Computed values

## L12 LaPd3 (Pm-3m, #221)
HSEsol results
a-axis lattice constant: 4.150 angstrom
measured: a = 4.225 Å (diffraction)

## half-Heusler YNiSb
RPBE results
a-axis lattice constant: 6.420 angstrom
measured: a = 6.312 Å (diffraction)

## dilead trioxide (Pb2O3) (P2_1/c, #14), on the r2SCAN structure
G0W0@r2SCAN results
calculated bandgap energy: 2.2 eV

## ErPt3 (Pm-3m)
r2SCAN results
a-axis lattice constant: 4.068 angstrom
measured: a = 4.05 Å (ordered Cu3Au type)

## LiSrAl3N4 (P-1)
MS2 results
a-axis lattice constant: 5.824 angstrom
cell length b: 7.455 angstrom
unit cell dimension c: 9.900 angstrom
lattice angle α: 83.55 degrees
lattice angle β: 76.80 degrees
unit-cell parameter γ: 79.57 degrees

## trigonal antimony(III) iodide
rVV10 results
a-axis lattice constant: 7.509 angstrom
unit cell dimension c: 20.536 angstrom
measured: a = 7.505, c = 20.966 Å (rhombohedral, 300 K, hexagonal setting, synchrotron powder XRD)

## lithium metagermanate (Li2GeO3) (Cmc2_1, #36)
r2SCAN+D3 results
electronic contribution to the dielectric constant: 2.87

## Ba2YInSe5 (Cmc21)
MS2 results
calculated Eg^dir: 1.45 eV
measured: band gap 2.31 eV (powder, diffuse reflectance)

## RDP (RbH2PO4) (I-42d, #122)
PBE results
a-axis lattice constant: 7.717 angstrom
unit cell dimension c: 7.388 angstrom
measured: a = 7.58, c = 7.28 Å (H2_2 (KH2PO4 type))

## pyrite-type SiAs2 (Pa-3)
BEEF-vdW results
formation enthalpy: 0.1 eV/atom
measured: SiAs2 (Pbam): formation enthalpy -11.1 kJ/mol (298 K, direct synthesis drop calorimetry)

## Pb3(B3O7)(NO3) (Pnma, #62), on the r2SCAN structure
G0W0@HSE06 results
calculated bandgap energy: 6.1 eV

## NaInSe2 (R-3m, #166)
vdW-DF-cx results
formation enthalpy: -0.8 eV/atom

## Li2ZnGe (F-43m, #216)
r2SCAN results
volume per atom: 14 Å³/atom
measured: volume 14.28 Å³/atom (diffraction)

## α-PbAlO(BO3)
BEEF-vdW results
a-axis lattice constant: 7.037 angstrom
cell length b: 5.833 angstrom
unit cell dimension c: 8.231 angstrom
measured: a = 6.921, b = 5.713, c = 8.021 Å (diffraction, on the paper's own axes)

## LiIn (Fd-3m)
HSE06+D3 results
elastic constant C33: 62.9 GPa
elastic constant C44: 49.0 GPa
elastic constant C66: 49.0 GPa
measured: C44 26.66 GPa (single crystal, 293 K, ultrasonic)

## chromic oxide (Cr2O3) (R-3c, #167)
PBE+D3 results
bulk modulus B0: 214 GPa
measured: bulk modulus 238 GPa (eskolaite, isothermal)

## L12 Cu3Au (Pm-3m)
revTPSS results
volume per atom: 13 Å³/atom
measured: volume 13.08 Å³/atom (diffraction)

## α-niobium(IV) oxide
optB88-vdW results
a-axis lattice constant: 13.753 angstrom
unit cell dimension c: 6.043 angstrom
measured: a = 13.696, c = 5.981 Å (diffraction)

## metallic rhodium (Rh)
r2SCANh results
polycrystalline shear modulus G: 174 GPa
polycrystalline elastic modulus E: 436 GPa
Poisson's ratio (polycrystalline average): 0.255
elastic constant C11: 473 GPa
elastic constant C12: 208 GPa
elastic constant C13: 208 GPa
measured: shear modulus 153 GPa, Young's modulus 379 GPa (293 K, low reliability), Poisson's ratio 0.26 (polycrystal, 295 K), C11 413 GPa (fcc, 300 K), C12 194 GPa (single crystal)

## half-Heusler yttrium platinum antimonide
HSE06 results
calculated Eg^dir: 0.87 eV
measured: band gap 0.16 eV (high-temperature resistivity)

## Cu3Mg(OH)6Cl2 (P-3m1)
rev-vdW-DF2 results
Cu spin moment: 0.62 μB

## LuCo3B2 (P6/mmm)
BLYP results
net magnetization: 0.0 Bohr magnetons per atom

## LuMnO3 (P63cm)
LAK results
formation enthalpy: -3.1 eV/atom

## orthorhombic iridium monosilicide
MS2 results
volume per atom: 14 Å³/atom
measured: volume 13.99 Å³/atom (diffraction)